First-principles data

Pt4VHf3 in I4mm by DFT (PBEsol) → computed energy band gap 0.00 eV
1T-PdS2 by DFT (LDA) → computed energy band gap 0.00 eV; vs measured: PdS2 (Pbca): band gap 0.7 eV
La2PtCu in Amm2 by HISS → computed energy band gap 0.00 eV
W2MoH3 in Cmcm by DFT (PBEsol) → computed energy band gap 0.00 eV
ZnCd2O3 in Cc by HSE12 → computed energy band gap 1.69 eV
Cd3Hg2S4Se in R3m, on the lattice of Hg2Zn3S4Se by optB86b-vdW → computed energy band gap 0.00 eV
B2 RuV, -2% biaxial strain in the (111) plane by SCAN+rVV10 → computed energy band gap 0.00 eV; vs measured: unstrained RuV (CsCl type, Pm-3m): band gap 0 eV (a metal, no gap)
SnAuAg in I4mm by HISS → computed energy band gap 0.00 eV
Nb2Al in I4/mmm, on the lattice of Nb2In by DFT (LDA) → computed energy band gap 0.00 eV; vs measured: unstrained Nb2Al (P42/mnm): band gap 0 eV (a metal, no gap)
YN in P63/mmc by LDA (VWN) → computed energy band gap 0.62 eV; vs measured: YN (Fm-3m): band gap 1.5 eV
Al2GaScN4 in Cm, -3% uniaxial strain along [001], other dimensions held by TASK → computed energy band gap 4.56 eV
GaKGeS4 in I-4, on the lattice of KGaSnS4 by hybrid DFT (HSE06) → computed energy band gap 3.65 eV